First-principles data

compound, symmetry, system, functional, volume V from the Hammer–Hansen–Nørskov functional (RPBE) [Å³ per atom], RPBE enthalpy of formation ΔHf at 0 K [eV/atom], experimental value
Ti3ON, #148, compare: mixture, RPBE, 11.54, -1.613, -
rock-salt HfN, #225, compare: structure, RPBE, 11.96, -1.464, "volume 11.53 Å³/atom (diffraction), formation enthalpy -88.24 kcal/mol (cubic)"
AlHf7N8, P3m1, compare: mixture, RPBE, 11.95, -1.354, -
SiO2, #167, compare: structure, RPBE, 12.31, -2.554, "SiO2 (P3221): volume 12.57 Å³/atom (diffraction); SiO2 (α quartz, P3121): formation enthalpy -910 kJ/mol (298 K)"
In5Pb2Te2, #129, compare: mixture, RPBE, 32.99, -0.154, -
Rb2NaBiF6, #14, compare: mixture, RPBE, 20.82, -2.582, Rb2NaBiF6 (Fm-3m): volume 18.24 Å³/atom (diffraction)
SrAg6Al4Ge2O12, #12, compare: mixture, RPBE, 13.26, -1.716, -
Ta3Al2, #65, compare: mixture, RPBE, 17.45, -0.230, -
Li2BaW2O8, C2/c, compare: mixture, RPBE, 18.19, -2.367, -